Computed values

Calculations on orthorhombic barium monogermanide (BaGe) (Cmcm) with GGA-PBEsol yield a mass per unit volume of 5.522 g/cm³, a mean nearest-neighbor separation of 3.003 Å, a cell parameter a of 4.980 Å, a b lattice parameter of 11.96 Å, a lattice constant c of 4.239 Å and an average distance from the Ge site to its 2 nearest neighbors of 2.615 Å. As measured, BaGe (Cmcm) has a = 5.062, b = 11.954, c = 4.301 Å (X-ray diffraction, on the paper's own axes).